{"compound": "TaMn₂ Laves phase", "system": "spin-restricted", "method": "r²SCAN", "volume per atom [A^3/atom]": 12.8, "expt.": "TaMn2 (P63/mmc): volume = 13.26 Å³/atom (diffraction)"}